Calculated properties

Task: estimate the OFR2 result for Rh5Si3 in Pbam.
Answer: calculated energy gap 0.00 eV

Task: estimate the HSE result for a (11-20)-oriented surface of Ca2BiSb in R3m (d_slab = 7.3 Å).
Answer: calculated energy gap 0.22 eV

Task: estimate the LDA result for a (11-20)-oriented surface of Mg2Cd3S4Se in R3m (d_slab = 6.2 Å).
Answer: calculated energy gap 2.13 eV

Q: What does HSE give for the (110) surface of TaCu2Al in P4mm (9.9 Å film)?
A: The calculated energy gap is 0.00 eV.

Task: estimate the HSE12 result for ScAu5 in C2/m.
Answer: calculated energy gap 0.00 eV

Task: estimate the HSE result for a (10-10)-oriented surface of Sc3Ru2PdIn3 in P-62m (d_slab = 19.8 Å).
Answer: calculated energy gap 0.00 eV

Experiment gives MoSSe (P3m1) an optical gap of 1.78 eV (film, 1 layer, 0 K, photoluminescence of the neutral exciton).
Task: estimate the HSE06+D3 result for a 2D slab of MoSSe in R3m (2-layer-thick film).
Answer: calculated energy gap 1.61 eV

Q: What does HSE give for a (110)-oriented surface of KAg3Te2 in C2/m (d_slab = 8.6 Å)?
A: The calculated energy gap is 1.60 eV.

Q: What does PBEsol+SOC give for MgCo2As2 in Fmmm?
A: The calculated energy gap is 0.00 eV.

Q: What does B1WC give for Pb4CdSe2Te3 in Cm?
A: The calculated energy gap is 0.99 eV.

Task: estimate the PBEsol+D3(BJ) result for the (010) surface of CuGe2As3 in Cc (17.8 Å film).
Answer: calculated energy gap 0.00 eV

Q: What does HSE give for a (110)-oriented surface of Ca4ZnAl in P4/mmm (d_slab = 7.8 Å)?
A: The calculated energy gap is 0.00 eV.

Q: What does PBEsol+SOC give for a (001) slab of Fe4Co3 (approximately 10 Å thick, {100} in cubic notation, with ruthenium replacing the outermost iron)?
A: The calculated energy gap is 0.00 eV.

Task: estimate the HSE result for K4Pt2Te3Se in Cm.
Answer: calculated energy gap 1.69 eV

Q: What does r²SCAN give for Ni5AlAs in P4/mmm?
A: The calculated energy gap is 0.00 eV.

Q: What does HSE give for a (100)-oriented surface of BaAg3Sn in I4mm (d_slab = 9.9 Å)?
A: The calculated energy gap is 0.00 eV.